How well do first-principles methods describe CuSe3Br (Pmna)?

Volume
- calculated, optB86b-vdW: 24.85 Å³/atom
- calculated, r2SCAN: 26.45 Å³/atom
- calculated, r2SCANh: 26.22 Å³/atom
- calculated, SCAN: 25.96 Å³/atom
- calculated, PBEsol: 24.65 Å³/atom
- calculated, rev-vdW-DF2: 24.99 Å³/atom
- calculated, PBE0: 26.84 Å³/atom
- calculated, HSE06: 26.96 Å³/atom
- calculated, PBE: 27.99 Å³/atom
- calculated, BEEF-vdW: 28.53 Å³/atom
- calculated, B3LYP: 29.94 Å³/atom
- calculated, revTPSS: 25.48 Å³/atom
- calculated, LDA: 23.05 Å³/atom
- calculated, OFR2: 24.99 Å³/atom
- measured: 24.80 Å³/atom (diffraction)